First-principles data

According to PET-MAD-S 1.6 (machine-learned potential), Sc₃YGaN₅ (Cmcm, #63) has a volume per atom of 11.7 Å^3/atom.
At the SevenNet-0 (machine-learned potential) level, Li₂AgAuO₂ (Fmmm, #69) shows a volume per atom of 13.8 Å^3/atom.
At the rVV10 level, GeBi₂Te₄ (R3m, #160) shows a volume per atom of 34.2 Å^3/atom. Experimentally, GeBi2Te4 (R-3m) has a volume of 29.61 Å³/atom (diffraction).
At the PBEsol level, FeCo₃ (P2/m, #10) shows a volume per atom of 10.6 Å^3/atom.
At the PBE level, NaCl (I4/mmm, #139) shows a volume per atom of 23.1 Å^3/atom. Measurements on NaCl (Fm-3m) find a volume of 22.43 Å³/atom (diffraction).
At the MACE-MPA-0+D3(BJ) (machine-learned potential) level, alpha-quartz GeO₂ (P3₂21, #154) shows a volume per atom of 13.8 Å^3/atom. Experiment gives it a volume of 13.54 Å³/atom (298 K, diffraction).
At the PBEsol level, Li4AuCuSb2 (R3m) shows a volume per atom of 16.2 Å^3/atom.
According to PET-OMat-S (machine-learned potential), CsCl-type KCl has a volume per atom of 28.3 Å^3/atom. Measurements on KCl (Fm-3m) find a volume of 30.94 Å³/atom (diffraction).
According to PET-OMAD-S (machine-learned potential), Sc2CuGeN4 (P-6m2) has a volume per atom of 12.0 Å^3/atom.
At the PBE level, Ta₃W₂C₅ (Immm, #71) shows a volume per atom of 10.9 Å^3/atom.
At the PBE level, AlB2P3 (P3m1) shows a volume per atom of 14.6 Å^3/atom.
At the PBE level, HfSnC2 (P-4m2) shows a volume per atom of 16.4 Å^3/atom.
At the PBE level, cubic BAs shows a volume per atom of 14.0 Å^3/atom. When it is measured, the volume is 13.63 Å³/atom (diffraction).
At the PET-OMat-S (machine-learned potential) level, Fe₂Co₃Ga (P4/mmm, #123) shows a volume per atom of 11.7 Å^3/atom.
According to MACE-MPA-0+D3(BJ) (machine-learned potential), HfGeO₄ (Ima2, #46) has a volume per atom of 26.9 Å^3/atom. In the lab, HfGeO4 (I41/a) shows a volume of 10.34 Å³/atom (diffraction).
At the PET-MAD-S 1.6 (machine-learned potential) level, Hf3C2N (C2/m) shows a volume per atom of 12.2 Å^3/atom.
At the SevenNet-0+D3(BJ) (machine-learned potential) level, AgInS₂ (Ama2, #40) shows a volume per atom of 24.4 Å^3/atom. In the lab, AgInS2 (R-3m) shows a volume of 19.76 Å³/atom (diffraction).
At the PBE level, ordered Sn₀.₂₅Ge₀.₇₅ (P3m1, #156) shows a volume per atom of 27.0 Å^3/atom.
At the PBEsol level, HgZn2Se3 (Imm2) shows a volume per atom of 24.3 Å^3/atom.
According to optB88-vdW, BN (P-6m2, #187) has a volume per atom of 8.8 Å^3/atom. In experiments on BN (F-43m), the volume is 5.91 Å³/atom (diffraction).
According to PBE, CaAg (Cmcm, #63) has a volume per atom of 27.4 Å^3/atom. Experiment gives it a volume of 27.05 Å³/atom (diffraction).
According to PET-MAD-S 1.6+D3(BJ) (machine-learned potential), GaAlPSb (P3m1) has a volume per atom of 24.1 Å^3/atom.
According to r2SCAN+D3(BJ), Ga3Te2Se (C2/m) has a volume per atom of 28.9 Å^3/atom.
According to PET-OMat-S (machine-learned potential), WP (I41md) has a volume per atom of 14.7 Å^3/atom. Experimentally, WP (Pnma) has a volume of 14.39 Å³/atom (diffraction).